First-principles data

PET-MAD-S 1.6 (machine-learned potential) run on MoWO6 [P4mm], -3% biaxial strain in the (001) plane, other dimensions held (remark: without LO-TO splitting) finished: maximum zone-center phonon frequency (no LO-TO splitting) = 1119 cm-1
SevenNet-l3i5 (machine-learned potential) run on monoclinic bismuth orthoniobate [C2/c] (remark: without LO-TO splitting) finished: maximum zone-center phonon frequency (no LO-TO splitting) = 742 cm-1 [expt.: BiNbO4 (Pnna): highest zone-centre phonon = 894 cm⁻¹ (powder, Raman scattering at room temperature)]
PET-OMat-S (machine-learned potential) run on monoclinic Ga₂Hf₄S [C2/m] (remark: without LO-TO splitting) finished: maximum zone-center phonon frequency (no LO-TO splitting) = 372 cm-1
MACE-MPA-0 (machine-learned potential) run on SnGe2O6 [P-31m] (remark: without LO-TO splitting) finished: maximum zone-center phonon frequency (no LO-TO splitting) = 689 cm-1
r²SCAN run on monoclinic Gd₆As₂P₃Te [C2/m] (remark: without LO-TO splitting) finished: maximum zone-center phonon frequency (no LO-TO splitting) = 292 cm-1
PET-MAD-S 1.6+D3(BJ) (machine-learned potential) run on carbon dioxide-III, +0.75% equibiaxial strain in (010) (remark: without LO-TO splitting) finished: maximum zone-center phonon frequency (no LO-TO splitting) = 2304 cm-1 [expt.: CO2 (alpha-CO2 (cubic), Pa-3): highest zone-centre phonon = 2344 cm⁻¹ (film, 65 K, infrared transmission spectroscopy)]
SevenNet-l3i5 (machine-learned potential) run on tetragonal In₆NiCuPd₈ [I4/mmm] (remark: without LO-TO splitting) finished: maximum zone-center phonon frequency (no LO-TO splitting) = 186 cm-1
r²SCAN+D3(BJ) run on orthorhombic C₂H₆Br₅SeTa [Cmc2₁], pressurized to 2 GPa (remark: without LO-TO splitting) finished: maximum zone-center phonon frequency (no LO-TO splitting) = 3196 cm-1
EAM (force field) run on cubic Cu₃Ti [Fm-3m] (remark: without LO-TO splitting) finished: maximum zone-center phonon frequency (no LO-TO splitting) = 263 cm-1
GFN1-xTB (tight binding) run on cubic TlCu₇ [Fm-3m] (remark: without LO-TO splitting) finished: maximum zone-center phonon frequency (no LO-TO splitting) = 151 cm-1
GGA-PBEsol run on rhombohedral Be₂KBO₃F₂ [R32] (remark: without LO-TO splitting) finished: maximum zone-center phonon frequency (no LO-TO splitting) = 1298 cm-1
r²SCAN run on Cu8Sn3 [C2/m] (remark: without LO-TO splitting) finished: maximum zone-center phonon frequency (no LO-TO splitting) = 200 cm-1
GGA-PBEsol run on trigonal AcLi₃As₂ [P-3m1] (remark: without LO-TO splitting) finished: maximum zone-center phonon frequency (no LO-TO splitting) = 399 cm-1
SevenNet-l3i5 (machine-learned potential) run on tetragonal NiPd₂HfGe₂ [P-4m2] (remark: without LO-TO splitting) finished: maximum zone-center phonon frequency (no LO-TO splitting) = 201 cm-1
SevenNet-0 (machine-learned potential) run on HgMn2Zn2STe4 [P1] (remark: without LO-TO splitting) finished: maximum zone-center phonon frequency (no LO-TO splitting) = 269 cm-1
PET-OMat-S (machine-learned potential) run on B2Al5As4Sb3 [R3m] (remark: without LO-TO splitting) finished: maximum zone-center phonon frequency (no LO-TO splitting) = 538 cm-1